DFT results

When tetragonal ordered Rb0.5K0.5MnF3 (space group I-42m) is calculated with r²SCAN (remark: not the ground state), the electron band mass is 0.49 m_e.
We ran MACE-MPA-0 (machine-learned potential) on the (110) surface of Pt5Pd (space group P4/mmm) (3.9 Å film) and found that its surface energy is 1.85 J/m^2.
When CaTi2O4 (space group Cmcm) is calculated with SCAN+rVV10, the density of electronic states g(E) within roughly 0.4 eV on either side of the Fermi level is 0.408 states/eV per atom.
When a 2D form of trigonal Nb3S4 (space group P-3m1) (number of layers: 1) is calculated with HSE03, the density of electronic states g(E) within roughly 0.2 eV on either side of the Fermi level is 0.251 states/eV per atom.
When a (010) thin film of AsNi3S (~13 Å thick, indexed on the ordered crystal's axes, outermost S replaced by O) is calculated with PBEsol, the work function Φ is 4.94 eV.
We ran PBEsol on rhombohedral Nb4Sn2V(0001) surface (space group R-3m) (film 13.1 angstroms in thickness) and found that its density of electronic states g(E) within roughly 0.2 eV on either side of the Fermi level is 0.771 states/eV per atom and its largest on-site spin moment is 0.000 Bohr magnetons.
When kagome-staircase Ni3O8V2 is calculated with HSE12, the calculated width of the largest electronic gap close to EF is 4.148 eV, the calculated electronic gap between occupied and empty levels is 4.148 eV and the largest on-site spin moment is 1.752 Bohr magnetons. In the lab, it shows a band gap of 2.29 eV (Kagome staircase, single crystal, 300 K, optical absorption) and an ordered moment of 2.4 μB (single crystal, for Ni, 0.1 K, single-crystal neutron diffraction).
When tetragonal Hf3In4(100) surface (space group P4/mbm) (film 15.2 angstroms in thickness) is calculated with N12 (remark: doubtful: it includes the strain energy of another functional's geometry), the surface energy is 1.50 J/m^2.